DFT results

formula, space group, system, method, volume per atom [Å³ per atom], experiment
fcc Ta, -, -, DFT (PBE), 19, "Ta (P-421m): volume = 18.44 Å³/atom (295 K, diffraction)"
orthorhombic BaSrF2Cl2, Imma, uniaxially strained by -0.5% along [010], PBE+D3(BJ), 22, -